With HSE03, we obtain for the (100) vanadium dioxide surface in I4/m, no. 87 (slab thickness = 15.0 Å) a net spin moment of 0.33 μB per atom. Calculations on the (010) B4P2AsSb surface in Cm, no. 8 (slab thickness = 8.4 Å) with DFT-r2SCAN yield an EA of 4.82 eV. With DFT-PBEsol, we obtain for the point defect Si_P in hexagonal bismuth(III) phosphate in P3_121, no. 152 (1/6 substitution) a substitutional energy of 1.41 eV. With DFT-r2SCAN, we obtain for Sb substituting for Zn (site 2 of 2) in Zn2SiO4 in R-3 (1 in 12) (remark: doubtful: differences from other cells or methods may come from unequal k-meshes, smearings or other settings) a maximum atom-resolved spin moment of 0.159 μB. With DFT-HSE06, we obtain for the neutral point defect Zr_Ba (site 2 of 2) in barium zirconium titanium oxide Ba3ZrTi2O9 in P-3m1, no. 164 (simulation box of 30 atoms) a calculated gap between the highest occupied and lowest unoccupied levels of 0.000 eV. Calculations on Ge2Te3 in P-31m, no. 162 with DFT-HSE06 (remark: doubtful: it includes the strain energy of another functional's geometry) yield an E_form of -0.03 eV atom⁻¹. Calculations on a (010)-oriented surface of rubidium potassium tin antimonide RbK2SnSb3 in Cm, no. 8 (slab thickness = 8.6 Å) with DFT (LDA) (remark: doubtful: the gap is so narrow that the bands may be crossed or inverted) yield a calculated minimum direct band gap of 0.141 eV. With DFT-r2SCAN, we obtain for Sr2Cu2Zn intermetallic in C2/m, no. 12 a Debye temperature from elastic wave velocities of 209.4 K. With r2SCAN+D4, we obtain for the neutral point defect Va_Ga (site 3 of 3) in indium gallium antimonide In4Ga3Sb7 in Imm2, no. 44 (vs. pure elements, 28 atoms/cell) (remark: doubtful: it includes the strain energy of another functional's geometry) a formation enthalpy of 2.58 eV. With r2SCAN+D3(BJ), we obtain for HfTi3S2Se4Te2 in Cm, no. 8 a calculated density of 5.595 g cm⁻³, a nearest-neighbor distance averaged over all atoms of 2.533 angstrom, a unit-cell edge length a of 12.53 angstrom, a length of lattice vector b of 7.177 angstrom, a c lattice constant of 8.865 angstrom and a lattice angle β of the conventional cell of 134.6 degrees. Calculations on a (100)-oriented surface of potassium cadmium arsenide KCdAs in P4/nmm, no. 129 (slab thickness = 11.3 Å) with DFT-PBEsol yield a surface energy γ of 0.46 J/m^2. Calculations on a neutral Se-on-S antisite in Y2SSe2 in Immm (35-atom cell, from the pure elements) with MS-B86bl (remark: doubtful: it includes the strain energy of another functional's geometry) yield a formation enthalpy of 0.33 eV. Calculations on the (100) surface of Ti2Mo3Si3 in Ibam (9.6 Å film) with DFT-r2SCAN yield a nearest-neighbor distance averaged over all atoms of 2.507 angstrom, a height difference between the highest and lowest nuclei in the film of 8.879 angstrom and a closest atom–atom distance of 2.467 angstrom. Calculations on the neutral point defect B_i in calcium copper germanide CaCu2Ge in P6_3/mmc, no. 194 (simulation box of 32 atoms) with vdW-DF3-opt1 yield an electronic density of states near the Fermi level (within about 0.4 eV) of 0.359 states/eV per atom. With DFT-PBEsol, we obtain for YCuAl intermetallic in P-62m, no. 189 a volume of 18.6 A^3/atom. With PET-OMat-S (machine-learned potential), we obtain for the point defect Pt_Pd (next to 2 Co, 5 Ni and 5 Pd) in Co2Pd3Ni3 intermetallic in Cm, no. 8 (1/9 substitution) a substitutional energy of -0.20 eV. With DFT-PBEsol, we obtain for Sn3PbHgSe5 in Cm (remark: doubtful: the cells may differ in a second way, such as a distortion that only some of them made, so their differences needn't come from the stated change) a volume of 26.1 A^3/atom. Calculations on the point defect Bi_Sn in LaRhSn intermetallic in P31m, no. 157 (1/9 substitution) with DFT-HSE06 yield an electronic density of states near the Fermi level (within about 0.4 eV) of 0.496 states/eV per atom. With DFT-PBEsol, we obtain for the point defect Zn_Pd (next to 2 Mg, 4 Mn and 6 Pd) in MgMn2Pd5 intermetallic in C2/m, no. 12 (1/20 substitution) (remark: doubtful: it relaxed to a cell whose proportions differ from the given one's by over 8%) an electronic density of states near the Fermi level (within about 0.4 eV) of 0.494 states/eV per atom, a spin polarisation of the electronic states near the Fermi level of 0.08 %, a net spin magnetisation per cell of 0.447 μB and a maximum atom-resolved spin moment of 3.704 μB. With MS1, we obtain for Ag2Fe2Rh8AlGa3 in I4/mmm, no. 139 (remark: doubtful: it includes the strain energy of another functional's geometry) a mixing enthalpy with respect to P4/mmm AgFeRh4Al2 and P4/mmm AgFeRh4Ga2 of -3.282 meV/atom. Calculations on a (001) film of CaPtH4 (about 10 Å thick (on the ordered crystal's own axes), with Br for the outermost H) with DFT-r2SCAN (remark: doubtful) yield a vacuum work function of 3.44 eV. Calculations on Tl4ZnHgSn2S8 in P2, no. 3 with SCAN+rVV10 yield a hole effective mass mh* harmonically averaged over directions of 0.897 m₀. With vdW-DF3-opt1, we obtain for a (100)-oriented film of yttrium zirconium germanide YZrGe (roughly 8 angstroms thick, using the ordered phase's crystallographic axes, outermost yttrium atoms replaced by lanthanum) a vacuum work function of 3.26 eV. With DFT-HSE06, we obtain for the neutral point defect Va_Mg in magnesium cadmium zinc oxide MgCdZn2O4 in P2/m, no. 10 (vs. pure elements, 32 atoms/cell) (remark: doubtful: it includes the strain energy of another functional's geometry) a formation enthalpy of 7.98 eV. With MS1, we obtain for the point defect Pb_W in WRh3 intermetallic in P6_3/mmc, no. 194 (1/6 substitution) an electronic density of states near the Fermi level (within about 0.4 eV) of 0.656 states/eV per atom. Calculations on the (11-20) sodium bisulfide surface in R3m, no. 160 (slab thickness = 11.1 Å) with DFT-HSE06 yield a surface energy γ of 0.24 J/m^2. With r2SCAN+rVV10, we obtain for the point defect Na_Zr in m-zirconium oxide (1/8 substitution) a calculated largest energy gap near the Fermi level of 3.155 eV and a calculated gap between the highest occupied and lowest unoccupied levels of 0.761 eV. When undoped ZrO2 (P21/c) is measured, the band gap is 5.5 eV. With HSE12s, we obtain for the point defect Sb_Ta in tantalum molybdenum sulfide TaMoS4 in R3m, no. 160 (1/4 substitution) (remark: doubtful) an electronic density of states near the Fermi level (within about 0.4 eV) of 0.182 states/eV per atom. With DFT-PBEsol, we obtain for the titanium ruthenium nickel antimonide Ti2RuNiSb2 in I-42d, no. 122 (remark: without LO-TO splitting) a top zone-centre optical mode of 287 cm-1. Calculations on a (110)-oriented surface of Co4PtNi8 intermetallic in C2/m, no. 12 (slab thickness = 9.6 Å) with DFT-PBEsol yield a surface energy γ of 2.77 J/m^2. Calculations on Mg3Y3Hg3TlIn2 in Imm2 with DFT-PBEsol yield a volume of 23.0 A^3/atom. With DFT-r2SCAN, we obtain for the point defect H_O (next to 1 Sn and 2 Ti) in tin titanium oxide Sn2TiO4 in P4_2/mbc, no. 135 (1/16 substitution) a net spin magnetisation per cell of 1 μB and a maximum atom-resolved spin moment of 0.367 μB.